{"compound": "Li2CO3", "space_group": "C2", "lab value": "Li2CO3 (C2/c): formation enthalpy = -1200 kJ/mol (thermochemical compilation)", "method": "r2SCAN+rVV10", "E_f [eV per atom]": -2.0}
{"compound": "LiThIrSn", "space_group": "F-43m", "method": "DFT-r2SCAN", "E_f [eV per atom]": -0.3}
{"compound": "Ba₂CoSe₆Ta", "space_group": "P3̄m1, #164", "method": "DFT-r2SCAN", "E_f [eV per atom]": -1.3}
{"compound": "LaNiSn₃", "space_group": "I4mm, #107", "method": "DFT-r2SCAN", "E_f [eV per atom]": -0.5}
{"compound": "NaMnO2", "space_group": "Cmmm", "method": "DFT-r2SCAN", "E_f [eV per atom]": -2.0}
{"compound": "NaTl", "space_group": "Cmcm, #63", "lab value": "NaTl (B32, Fd-3m): formation enthalpy = -37.6 kJ/mol", "method": "DFT-r2SCAN", "E_f [eV per atom]": -0.1}
{"compound": "IrSiW", "space_group": "Pnma, #62", "method": "DFT-PBE", "E_f [eV per atom]": -0.4}
{"compound": "CuO₅Pb₄", "space_group": "P422, #89", "method": "DFT-r2SCAN", "E_f [eV per atom]": -1.0}
{"compound": "K₅P₉Ru₈", "space_group": "C2/m, #12", "method": "r2SCAN+rVV10", "E_f [eV per atom]": -0.7}
{"compound": "AlLi₆P₃", "space_group": "Cm, #8", "method": "LAK", "E_f [eV per atom]": -0.8}
{"compound": "AlLiO₄Sr₂", "space_group": "I4̄, #82", "method": "HSEsol", "E_f [eV per atom]": -2.7}
{"compound": "GdPdAl2", "space_group": "Cmcm", "method": "DFT-PBE", "E_f [eV per atom]": -0.8}